Compound  Space group  Case  Functional  Result  measured
CoPtSe<sub>4</sub>  P1  -  r²SCAN+rVV10  DOS within ~0.4 eV of E<sub>F</sub> 0.353 states/eV per atom; E − E(P2/m ordering) 0.074 meV atom⁻¹  -
HfRuGe  Pnma  (100) plane strained biaxially by +1%  DFT (r2SCAN)  V/N 16.6 A^3/atom  -
In2CoAu3Sn3  P3m1  on the lattice of In2AgAu3Sn3  hybrid DFT (HSE06)  DOS within ~0.2 eV of E<sub>F</sub> 0.291 states/eV per atom; maximum spin magnetic moment on a single atom 2.584 μB  -
ordered Sn<sub>0.5</sub>Si<sub>2.5</sub>N<sub>4</sub>  Pm  -  LAK  theoretical smallest direct gap 4.162 eV  -
AgGaS2  R-3m  -  hybrid DFT (HSE06)  theoretical band-gap energy 0.79 eV  AgGaS2 (chalcopyrite, I-42d): band gap = 2.6 eV (direct, approximate)
Ni<sub>2</sub>RuAl<sub>4</sub>  R3m  -  MACE-MPA-0 (machine-learned potential)  elastic stiffness constant C<sub>44</sub> 54.51 GPa; VRH Poisson's ratio 0.321; v<sub>L</sub> (polycrystal) 6.000 km s⁻¹; aggregate shear-wave velocity V<sub>S</sub> 3.084 km s⁻¹; Debye temperature Θ<sub>D</sub> from the average sound velocity 428.9 K  -
BTe<sub>3</sub>O<sub>3</sub>F<sub>15</sub>  P6<sub>3</sub>/m  (0001) plane strained biaxially by +3%  rVV10  V/N 15.3 A^3/atom  unstrained BTe3O3F15 (P63/m): volume = 15.40 Å³/atom (diffraction)
Rh3IrAl4  P4/mmm  at 5 GPa  DFT (r2SCAN)  V/N 13.0 A^3/atom  -